First-principles data

According to DFT-LDA, ZrNiSi2 (space group P4/nmm) has an average DOS within approximately ±0.2 eV of the Fermi level of 0.620 states/eV per atom. At the rVV10 level, ScGe2SbSe5 (space group P3m1) shows a bulk modulus B_0 of 34 GPa. At the SG4 level, FrK2F3 (space group P-3m1) shows a volume per atom of 22.2 Å^3/atom. At the rev-vdW-DF2 level, ordered Ta0.5Nb0.5As (space group Pc) shows a volume per atom of 17.5 Å^3/atom. At the GGA-PBEsol level, VPtGa (space group F-43m) shows a lowest optical phonon frequency at Γ (imaginary shown as negative) of 205.4 cm-1, an average lattice thermal conductivity at room temperature of 24.51 W m⁻¹ K⁻¹ and a direction-averaged lattice contribution to the thermal conductivity at room temperature with every element isotopically pure of 24.84 W m⁻¹ K⁻¹. According to GGA-PBEsol, Nb (space group Fd-3m) has an average DOS within approximately ±0.2 eV of the Fermi level of 0.987 states/eV per atom, a Hill shear modulus of 49.87 GPa, an E_VRH of 137.1 GPa, a total energy with respect to the body-centered cubic phase of 172.1 meV per atom, a ν_H of 0.375 and a longitudinal wave speed c_L in a polycrystal of 5.426 km/s. In the lab, Nb (Im-3m) shows a shear modulus of 37.7 GPa, a Poisson's ratio of 0.38 (annealed) and a longitudinal speed of sound of 5.1 km/s (298 K). In the lab, Nb (bcc, Im-3m) shows a Young's modulus of 105 GPa (298 K). According to r²SCAN+D3(BJ), KRbTl2O2 (space group Cm) (-2.4% biaxial strain in the (010) plane) has a volume per atom of 23.2 Å^3/atom. At the MS2 level, ScAlRh2 (space group Fm-3m) (constrained to the ScZrRh2 lattice) shows an average DOS within approximately ±0.2 eV of the Fermi level of 0.185 states/eV per atom and a Fermi velocity averaged over the Fermi surface of 4.670 10⁵ m/s. At the GGA-PBEsol level, Pb2Fe2OS2F2 (space group I4/mmm) (-3% isotropic strain within the (001) plane) shows a net spin moment of 0.72 μ_B/atom. At the r²SCAN level, ordered Mg0.5Zn0.5O (space group R3m) (-1% isotropic strain within the (0001) plane) shows an E(ε) − E(0) of 2.135 meV per atom and an average in-plane stress (tensile positive) of -2.772 GPa. At the r²SCAN+D3(BJ) level, ordered Zr0.5Ti0.5S2 (space group P-3m1) (-2.25% isotropic strain within the (0001) plane) shows an a-axis length of 3.468 Å, a c-axis length of 11.60 Å, a ρ_calc of 3.673 g/cm^3, a mean nearest-neighbor separation of 2.476 Å, a smallest first-neighbour distance of titanium of 2.431 Å and a distance from titanium to the furthest atom in its first coordination sphere of 2.431 Å. At the r²SCAN level, ordered YInSe0.5S2.5 (space group P1) shows a heat of formation of -1.53 eV per atom. At the GGA-PBEsol level, ordered In0.25Ga0.75As (space group Pm) shows a volume per atom of 24.0 Å^3/atom. At the PET-OMAD-S (machine-learned potential) level, face-centered cubic Y shows a bulk modulus B_0 of 37 GPa. In the lab, Y (hcp, P63/mmc) shows a bulk modulus of 40 GPa (equation of state fit). According to GGA-PBEsol, Mg2SeTe (space group P4/mmm) has a Hill shear modulus of 37.11 GPa, an E_VRH of 91.18 GPa, a C11 of 105.4 GPa, a C12 of 33.55 GPa and a C13 of 28.47 GPa. At the r²SCAN level, Ta5Pt (space group C2/m) shows an a-axis length of 10.25 Å, a unit-cell parameter b of 3.372 Å, a c-axis length of 6.401 Å, a ρ_calc of 17.44 g/cm^3, a mean nearest-neighbor separation of 2.820 Å and a conventional-cell β of 108.8 °. According to HSE, Sc3GeSe2 (space group Immm) (-1.5% uniaxial strain along [100]) has an average DOS within approximately ±0.2 eV of the Fermi level of 0.255 states/eV per atom, an E(ε) − E(0) of 1.916 meV per atom and a uniaxial stress (tension positive) of -1.957 GPa. At the PET-OMAD-S (machine-learned potential) level, rutile PbO2 (-2.4% isotropic strain within the (100) plane) (remark: without LO-TO splitting) shows a top zone-centre optical mode of 609 cm-1. Measurements on unstrained PbO2 (P42/mnm) find a highest zone-centre phonon of 653 cm⁻¹ (Raman). At the HSE level, Ba3Y2S6 (space group I4/mmm) shows a calculated E_g (direct) of 2.570 eV. At the HSE level, B8 MgTe ((11-20) in-plane biaxial strain of +3%, no out-of-plane cell relaxation) shows a calculated bandgap energy of 1.43 eV. In experiments on unstrained MgTe (phase not stated), the band gap is 3.49 eV. According to PET-OMat-S (machine-learned potential), Al2BP2As (space group I-4m2) (-0.8% isotropic strain within the (001) plane) has a volume per atom of 18.2 Å^3/atom. According to BEEF-vdW, Ti3Pt4 (space group I4/mmm) ([100] axis strained uniaxially by -1.6%) has a calculated bandgap energy of 0.00 eV. At the r²SCAN level, ordered Co3Si0.5Ge0.5 (space group Fm-3m) shows an average DOS within approximately ±0.4 eV of the Fermi level of 0.785 states/eV per atom, a spin polarization ratio near the Fermi energy of -49.27 %, an ω_max(Γ) of the simulation cell of 322.0 cm-1 and a max. atomic spin moment m_s of 1.652 μB. According to PET-OMAD-S (machine-learned potential), MoRu3 (space group Pmmn) has an energy difference ΔE with respect to the P63/mmc phase of 22.33 meV per atom.